Calculated properties

Within B3PW91, trigonal AgAlS₂ (#156) (-1% [11-20] uniaxial strain) is found to have a calculated band gap of 3.1 eV. When unstrained AgAlS2 (I-42d) is measured, the band gap is 3.13 eV (single crystal, room-temperature gap).